DFT results

At the r²SCAN level, LiNbO3-type ZnSnO3 [R3c] (+2% uniaxial strain along [11-20]) shows a calculated band gap of 1.8 eV. In the lab, unstrained ZnSnO3 (R3c) shows a band gap of 3.4 eV.

According to EAM (force field), PtAg2Au3 [P4mm] has an elastic constant C44 of 44.51 GPa.

According to PET-OMat-S+D3(BJ) (machine-learned potential), ZnTe (biaxial ε∥ = +1%, (111) plane) has an energy relative to the unstrained cell of 1.520 meV/atom and a mean in-plane stress, positive in tension of 0.875 GPa.

According to LAK, RuPtO4 [Cmmm] has a calculated band gap of 0.0 eV.

At the PET-OMAD-S (machine-learned potential) level, IrAgCdSn [P21] (biaxial ε∥ = -0.8%, (100) plane) shows an energy relative to the unstrained cell of 1.289 meV/atom and a mean in-plane stress, positive in tension of -1.455 GPa.

At the r²SCAN level, AgVO2F2 [P21/m] shows a net magnetic moment of 0.0 μB per atom.

At the r²SCAN level, sulvanite-type Cu3NbS4 (remark: without LO-TO splitting) shows a highest zone-center phonon frequency of 433 cm⁻¹. Experimentally, it has a highest zone-centre phonon of 440 cm⁻¹ (infrared reflectivity).

According to HSE06, ordered InSe0.5S0.5 [P-6m2] (biaxial ε∥ = +3%, (0001) plane) has a calculated band gap of 0.8 eV.